With r2SCAN, we obtain for SrCr3Ga5 (P4/nmm, No. 129) (remark: the magnetic order is undecided) a maximum on-site magnetic moment of 3.27 μ_B, a net magnetization of 0.35 T and an absolute DOS spin polarization at EF of 18 %. With r2SCAN, we obtain for PbF2 (P-62m, No. 189) a net magnetic moment μ of 0.00 Bohr magnetons per atom. Calculations on In4BiAs3 (I-42m, No. 121) with r2SCAN+rVV10 yield a volume per atom of 30.3 Å³ per atom. With r2SCAN, we obtain for Ti3MoN5 (P-1, No. 2) a mass density of 5.86 g/cm³, a cohesive energy per atom of 6.29 eV per atom and a DOS at EF of 0.18 per eV per atom. Calculations on the (10-14) surface of Nb4V3Mn11 (P-3m1) with r2SCAN yield an E_surf of 2.21 J/m². With r2SCAN, we obtain for MnInAl2 (P4/nmm, No. 129) a formation energy from the elements of -0.17 eV per atom. With r2SCAN+rVV10, we obtain for Mn3AlAs3 (Cm, No. 8) a volume per atom of 18.8 Å³ per atom. With r2SCAN+rVV10, we obtain for Bi2Cu2O5 (Pcc2) a maximum on-site magnetic moment of 0.57 μ_B, a net magnetization of 0.00 T and a FM stabilisation energy against the most favourable competing order of -72 meV per magnetic atom. With r2SCAN+rVV10, we obtain for PtSnO (P21/c, No. 14) a formation energy from the elements of -1.01 eV per atom. Calculations on the Be4ZrN4 (211) surface (I4/m, No. 87) with r2SCAN yield an E_surf of 1.46 J/m². Calculations on ScIn2N3 (P3m1, No. 156) with r2SCAN yield a mass density of 5.80 g/cm³, an energy relative to competing phases of 84 meV atom⁻¹ and a cohesive energy per atom of 4.57 eV per atom. Calculations on Fe2ScSbS5 (P1, No. 1) with r2SCAN+rVV10 yield a maximum on-site magnetic moment of 3.19 μ_B, a net magnetization of 0.00 T and a FM stabilisation energy against the most favourable competing order of -95 meV per magnetic atom. Calculations on Pb2ReO4 (Pbam, No. 55) with r2SCAN yield a shear modulus G of 27 GPa and a modulus of elasticity in tension of 71 GPa. Calculations on CrO(PO4) (P42/mbc, No. 135) with r2SCAN+U yield a theoretical bandgap of 1.95 eV. With a learned potential, quasi-harmonic to first order, on a structure that the potential relaxed and DFT didn't, we obtain for ZnSiN2 (I-42d) an average linear thermal expansion coefficient at 300 K (machine-learning potential) of 3.8 ppm/°C, an average linear CTE (300–1000 K, MLIP) of 5.4 ppm/°C, an average Grüneisen parameter at 300 K from a machine-learning potential of 0.96, a thermal pressure coefficient at 300 K from a machine-learning potential of 2.42 MPa/K, an αa(300 K) from a machine-learned interatomic potential of 5.5 ppm/°C and an αb (300 K, MLIP) of 5.5 ppm/°C. Calculations on Nb2MnB2 (P4/mbm) with PBEsol+DMFT at 600 K with a fixed double counting, paramagnetic yield a DMFT gap in the paramagnetic phase of 0.0 eV, a DMFT quasiparticle mass enhancement m*/mb of 1.75, a γ_DMFT per f.u. of 19.2 mJ/(mol K²), a largest single-axis instantaneous local moment from dynamical mean-field theory of 2.10 μ_B and a maximum single-axis long-lived local moment of the paramagnetic phase from DMFT of 0.91 μ_B. Calculations on BiCu2InTe4 (Pm, No. 6) with r2SCAN+rVV10 yield a net magnetic moment μ of 0.00 Bohr magnetons per atom. Calculations on Mg4(BH4)(BO3)2F (C2/c) with r2SCAN+rVV10 yield a formation energy from the elements of -2.12 eV per atom. Calculations on Si3B4 (Cmcm) with r2SCAN yield a theoretical bandgap of 0.00 eV. With r2SCAN, we obtain for V4CrRh (P4/nmm, No. 129) a maximum on-site magnetic moment of 1.61 μ_B, a net magnetization of 0.09 T and an absolute DOS spin polarization at EF of 42 %. Calculations on Au3AlO4 (Cccm, No. 66) with r2SCAN yield a volume per atom of 14.7 Å³ per atom. With r2SCAN, we obtain for Ca3N2 (P63/mmc) a mass density of 2.60 g/cm³, an energy relative to competing phases of 86 meV atom⁻¹ and a cohesive energy per atom of 4.03 eV per atom. When Ca3N2 (Ia-3) is measured, the density is 2.6 g/cm³ (298 K). With DD-RSH-CAM with spin-orbit coupling, we obtain for Bi2O3 (I-43d, No. 220) a theoretical bandgap of 4.84 eV. In experiments on Bi2O3 (α), the band gap is 2.85 eV (indirect). Calculations on NdMn2Si2 (I4/mmm) with r2SCAN yield a volume per atom of 17.8 Å³ per atom. Experiment gives it a volume of 16.80 Å³/atom (diffraction).